Task: estimate the r2SCAN meta-GGA result for TiRu₂ intermetallic in P6₃/mmc.
Answer: calculated density 9.19 g cm⁻³, formation energy ΔEcp relative to the most competing phases 324 meV atom⁻¹, cohesive energy of the solid 5.99 eV per atom and N(EF) 0.95 per eV per atom

Task: estimate the HSE06 hybrid DFT result for LaTiRuO₆ (lanthanum titanium ruthenium oxide) in P312.
Answer: computed VBM–CBM gap 2.72 eV

Q: What does r2SCAN+U give for Cu5FeSc6O13 in P3m1?
A: The calculated density is 4.47 g cm⁻³ and the formation energy ΔEcp relative to the most competing phases is 58 meV atom⁻¹.

Measurements on Sr2MnMoO6 ((NH4)3FeF6 type, Fm-3m) find a density of 5.516 g/cm³ (X-ray density).
Q: What does r2SCAN+U give for double perovskite Sr₂MnMoO₆ in P2₁/c?
A: The calculated density is 5.46 g cm⁻³ and the formation energy ΔEcp relative to the most competing phases is -14 meV atom⁻¹.

Task: estimate the r2SCAN meta-GGA result for Cs₄NaInSn₃ intermetallic in Cc.
Answer: calculated density 4.04 g cm⁻³, formation energy ΔEcp relative to the most competing phases -14 meV atom⁻¹ and cohesive energy of the solid 2.12 eV per atom

As measured, NiSe (P63/mmc) has a volume of 15.51 Å³/atom (diffraction).
Q: What does r2SCAN+rVV10 give for NiSe in R3m?
A: The volume per atom is 15.7 Å3/atom.

Task: estimate the r2SCAN+rVV10 result for Ag₂CuAsS₄ in I-42m.
Answer: heat of formation -0.15 eV per atom

Task: estimate the HSE06 hybrid DFT result for NbO(PO₄) in Pnma.
Answer: computed Eg (direct) 4.91 eV